Simulation summary

Q: What does PBE give for the ruthenium molybdenum nitride RuMoN₂ [No. 166]?
A: The Debye temperature from elastic wave velocities is 446.0 K.

Task: estimate the MACE-MPA-0 (machine-learned potential) result for InGaSb2 [P3m1].
Answer: E_form -0.1 eV per atom

Task: estimate the PBEsol result for Li₂BiSbF₁₂ [No. 2].
Answer: Debye temperature from elastic wave velocities 271.7 K

Q: What does WC give for Li₆NAs [No. 187] (remark: doubtful: the gap is so narrow that the bands may be inverted)?
A: The orientationally averaged effective hole mass (harmonic average) is 0.429 mₑ.

Q: What does TPSS give for ReSeO₆ [No. 191] (remark: doubtful: it includes the strain energy of another functional's geometry)?
A: The E_form is -0.7 eV per atom.

Task: estimate the BKS (force field) result for orthorhombic tridymite (SiO2) [C2221] (+1.6% uniaxial strain along [100]).
Answer: lowest optical-branch frequency at the BZ center (negative for an imaginary mode) 32.30 cm^-1

Q: What does PBE give for AlB5P6 [Cm] (+1.6% uniaxial strain along [100], other dimensions held)?
A: The mean nearest-neighbor separation is 2.009 Å, the shortest P nearest-neighbour distance is 1.963 Å and the distance from P to its farthest first-shell neighbor is 2.263 Å.

Q: What does r2SCAN give for spinel GeFe₂O₄?
A: The atomic volume is 11 Å^3/atom.
Experimentally, it has a volume of 10.63 Å³/atom (diffraction).

Q: What does PBE give for the cadmium zinc telluride CdZn₂Te₃ [No. 156] (+2% uniaxial strain along [1-100]) (remark: doubtful)?
A: The relative permittivity ε_r (electronic contribution, averaged over directions) is 9.232 and the isotropically averaged refractive index n(λ → ∞) is 3.038.

Task: estimate the PBE result for the yttrium nickel aluminum sulfide Y₃NiAlS₇ [No. 173] (-2% biaxial strain in the (0001) plane) (remark: not the ground state).
Answer: atomic volume 20 Å^3/atom

Task: estimate the PBEsol result for Al₆PAs₅ [No. 6] (-3% biaxial strain in the (001) plane).
Answer: theoretical minimum direct energy gap 1.002 eV

Task: estimate the SevenNet-l3i5 (machine-learned potential) result for the Mn-Fe-Pd-Pt compound MnFe₂Pd₄Pt₅ [No. 25].
Answer: E_form -0.2 eV per atom